DFT results

When MoWCoNi2Si4 (C2) (P = 12 GPa) is calculated with PET-MAD-S 1.6 (machine-learned potential), the V/N is 13.2 A^3/atom.
In the lab, La3Al15Ti5O37 (Cc) shows a volume of 9.93 Å³/atom (293 K, diffraction). We ran MACE-MPA-0 (machine-learned potential) on La3Al15Ti5O37 (Cc) and found that its V/N is 10.7 A^3/atom.
We ran DFT (PBEsol) on NiAgGa4 (P4/mmm) (ε_[001] = -1%, uniaxial) and found that its V/N is 16.6 A^3/atom.
We ran HSE06 hybrid DFT on Ca3Nb2O8 (R-3m) and found that its V/N is 14.5 A^3/atom.
Experimentally, AgInO2 (R-3m) has a volume of 14.63 Å³/atom (diffraction). When delafossite AgInO2 (R-3m) is calculated with DFT-LDA, the V/N is 14.1 A^3/atom.
When Li3CdSc8Ni4 (I4/mmm) is calculated with DFT (PBEsol), the V/N is 18.2 A^3/atom.
We ran BEEF-vdW on HfAlN (P4/nmm) and found that its V/N is 13.5 A^3/atom.
When vanadium digermanide (VGe2) (I4/mmm) is calculated with vdW-DF3-opt1, the V/N is 14.4 A^3/atom.